In1 Sn4 Te5 (space group No. 166); r²SCAN; bulk modulus 43 GPa
B1 H1 Na2 O3 (space group No. 62); r²SCAN; bulk modulus 53 GPa
C1 Ta1 V1 (space group No. 156); r²SCAN; bulk modulus 250 GPa
K1 Sb1 Zn1 (space group No. 194); r²SCAN; bulk modulus 29 GPa
F1 H1 O1 Sr1 (space group No. 11); r²SCAN; bulk modulus 55 GPa
MgCl6 (space group P-1); r²SCAN; bulk modulus 13 GPa
Ge1 Pd3 Sr4 (space group No. 25); r²SCAN; bulk modulus 38 GPa
rock salt MgO; r²SCAN; bulk modulus 167 GPa [observed: bulk modulus = 160 GPa (periclase, single crystal, 298 K, adiabatic)]
F2 O3 Te2 (space group No. 2); r²SCAN+rVV10; bulk modulus 34 GPa
Al3 Ba3 N5 (space group No. 2); r²SCAN+rVV10; bulk modulus 105 GPa
Al3 Ir4 Zn1 (space group No. 47); r²SCAN; bulk modulus 247 GPa
Co1 O6 Ru1 Sr2 (space group No. 12); r²SCAN+U; bulk modulus 164 GPa
Ruddlesden–Popper Sr3V2O7 (space group I4/mmm); r²SCAN; bulk modulus 159 GPa
cubic K₃Sb; r²SCAN+rVV10; bulk modulus 16 GPa
Al2 O9 Sc4 (space group No. 14); r²SCAN; bulk modulus 155 GPa
Al3 Tc1 Th2 (space group No. 194); r²SCAN; bulk modulus 107 GPa
Hf3Ge2 (space group P4/mbm); r²SCAN; bulk modulus 143 GPa
As1 Na1 Te2 (space group No. 15); r²SCAN+rVV10; bulk modulus 21 GPa
Pb3SnTe4 (space group Pm-3m); r²SCAN+rVV10; bulk modulus 45 GPa
Li2 O4 Si1 Sr1 (space group No. 152); r²SCAN; bulk modulus 96 GPa
pyrochlore La2Hf2O7 (space group Fd-3m); r²SCAN; bulk modulus 176 GPa
Mg2Cd2Te3Se (space group C2); r²SCAN+rVV10; bulk modulus 43 GPa
Sc1 Se5 (space group No. 14); r²SCAN; bulk modulus 17 GPa
Ga5 Hf2 Ni3 (space group No. 36); r²SCAN; bulk modulus 145 GPa
SrSi3 (space group I4/mmm); r²SCAN; bulk modulus 56 GPa
Mg1 Ni2 O4 (space group No. 141); r²SCAN; bulk modulus 176 GPa
La4 Mg3 Ni2 (space group No. 10); r²SCAN; bulk modulus 37 GPa
Fe1 Pt3 (space group No. 187); r²SCAN; bulk modulus 237 GPa
C3 Ti2 V2 (space group No. 12); r²SCAN; bulk modulus 214 GPa
Rb₂Mg(H₂P₂O₇)₂·2H₂O (space group No. 2); r²SCAN+rVV10; bulk modulus 25 GPa
2H-MoTe₂ (space group No. 194); r²SCAN+rVV10; bulk modulus 40 GPa [observed: bulk modulus = 39.41 GPa (powder, synchrotron X-ray diffraction in a diamond anvil cell)]
Nb5 V1 (space group No. 12); r²SCAN; bulk modulus 161 GPa